Q: What does the study of adsorption in HSE06 (starting from r²SCAN's structures) give for the (112) surface plane of V3B4 (Immm, No. 71)?
A: The adsorption energy of O by HSE06 is -1.257 eV.

Task: estimate the PBEsol result for Hf15PtC8N8 (P1, No. 1).
Answer: energy of formation -1.33 eV per atom

Q: What does DD-RSH-CAM with spin-orbit coupling give for Ba3ZnNb2O9 (barium zinc niobate) (P-3m1, No. 164)?
A: The calculated band gap is 5.35 eV.

Q: What does r2SCAN give for Bi2(SO4)3 (bismuth sulfate) (C2/c, No. 15)?
A: The bulk modulus is 40 GPa.

Task: estimate the r2SCAN result for the (100) surface plane of In2AlN3 (Cmc2_1, No. 36).
Answer: ionization potential 5.29 eV

Q: What does an estimate of Ce³⁺'s light (r²SCAN+U ΔSCF and a learned potential's force constants, scaled to measurement) give for Sr3La4O9 (Cc, No. 9)?
A: The estimated energy of Ce³⁺'s 5d-4f emission is 2.17 eV.

Q: What does r2SCAN give for Bi2Ta6O19 (P63/mcm)?
A: The energy of formation is -2.65 eV per atom.

Q: What does the study of adsorption in HSE06 (starting from r²SCAN's structures) give for the (0001) surface plane of LiMgZr (P-3m1, No. 164)?
A: The adsorption energy of H by HSE06 is -0.77 eV, the adsorption energy of S by HSE06 is -2.47 eV and the adsorption energy of H less that of S by HSE06 is 1.69 eV.

Q: What does the study of doping limits (r²SCAN, against HSE06's band edges) give for tetragonal perovskite TiSnO3?
A: The n-type doping limit below the conduction-band bottom is 0.96 eV and the p-type doping limit above the valence-band top is 0.43 eV.

Q: What does r2SCAN give for MnPd3Ge2 (Pnma, No. 62) (remark: the magnetic order is undecided)?
A: The net moment is 0.66 μB per atom.

Q: What does r²SCAN+U, scaled to measurement give for Mg2GeS4 (Pnma, No. 62)?
A: The energy of Mn²⁺'s emission from r2SCAN+U is 1.71 eV.

Task: estimate the BEEF-vdW, on RPBE's structures result for the (0001) surface of Fe4RhGa2 (R-3m) (slab: large).
Answer: adsorption energy of O by BEEF-vdW 0.53 eV

Q: What does r2SCAN give for ordered Ba0.125Sr0.875CrO4 (P1, No. 1)?
A: The calculated band gap is 3.13 eV.

Q: What does HSEsol give for Mg8Sn8Sb15S (C2, No. 5)?
A: The energy of formation is -0.20 eV per atom.

Task: estimate the r2SCAN result for the (321) surface plane of Ta2Ga (I4/mcm, No. 140).
Answer: surface energy 2.77 J/m²

Task: estimate the the study of adsorption in HSE06+D4 (starting from r²SCAN's structures) result for the (100) surface plane of CuAlTe2 (copper aluminum ditelluride) (I-42d, No. 122) (slab: large).
Answer: adsorption energy of CO by HSE06+D4 -0.64 eV

Q: What does r2SCAN give for the (111) surface plane of D022 vanadium trialuminide (I4/mmm, No. 139)?
A: The work function is 4.26 eV.

Task: estimate the r2SCAN result for Mg10Ga4H (I222, No. 23) (no spin).
Answer: calculated band gap 0.00 eV

Task: estimate the r2SCAN result for Ba3RuO7 (P4/mbm, No. 127).
Answer: shear modulus 33 GPa and Young's modulus 87 GPa

Q: What does r2SCAN give for Ni8ZnSi2 (C2/m, No. 12)?
A: The energy of formation is -0.30 eV per atom.

Q: What does HSE06 give for ScMo2O6 (P21/c)?
A: The electronic permittivity is 7.69, the lowest optical vibration at Γ is 133 cm⁻¹ and the highest vibration at Γ, with the longitudinal shift is 822 cm⁻¹.

Task: estimate the r2SCAN result for Hf5ZrN6 (C2/m, No. 12).
Answer: shear modulus 165 GPa and Young's modulus 413 GPa

Q: What does r²SCANh give for Ag8AlAs7Se16 (P-1, No. 2)?
A: The calculated least direct gap is 1.11 eV, the density is 6.22 g/cm³ and the energy above competing phases is 84 meV/atom.

Task: estimate the r2SCAN result for Ba2CuO2Cl (R-3m, No. 166).
Answer: density 4.48 g/cm³, energy above competing phases -38 meV/atom and cohesive energy 4.83 eV/atom

Task: estimate the PBE0 result for Ca7Mg4PdO12 (P3m1, No. 156).
Answer: volume 12.0 Å³ per atom

Task: estimate the HSE06 result for NaNdFeWO6 (P21).
Answer: energy of formation -2.44 eV per atom

Q: What does HSE06 give for ordered Mg0.5Hg0.25Zn0.25Se (I-42m, No. 121)?
A: The complexity factor of the holes in HSE06 is 1.3, the hole mass in HSE06, in the lightest direction is 0.86 mₑ, the hole mass in HSE06, in the heaviest direction is 1.02 mₑ, the least vertical distance from the holes' band to the next, near its edge, in HSE06 is 0.02 eV, the assured complexity factor of the holes in HSE06 is 1.3 and the assured density-of-states mass of the holes in HSE06 is 1.07 mₑ.

Q: What does HSE06 give for PbZrO4 (P2/c, No. 13)?
A: The calculated band gap is 3.34 eV.

Task: estimate the r²SCAN+rVV10 result for interstitial sulfur in ordered Mg0.25Cd0.25Zn0.5Se (I-42m, No. 121).
Answer: binding energy of one added S atom -1.07 eV, volume that one added S atom takes up 18.8 Å³ and change of the cell's net moment with one S atom added 0.00 μB

Q: What does B3LYP give for Ba8Sr7Bi8PdIn8O48 (P1)?
A: The net moment is 0.00 μB per atom.

Task: estimate the r2SCAN result for Sr2IrAl (Amm2, No. 38).
Answer: density 5.59 g/cm³, energy above competing phases 146 meV/atom, cohesive energy 3.95 eV/atom and states at Fermi level 0.46 per eV per atom

Q: What does r2SCAN give for CaPtF6 (calcium hexafluoroplatinate) (R-3, No. 148)?
A: The bulk modulus is 19 GPa.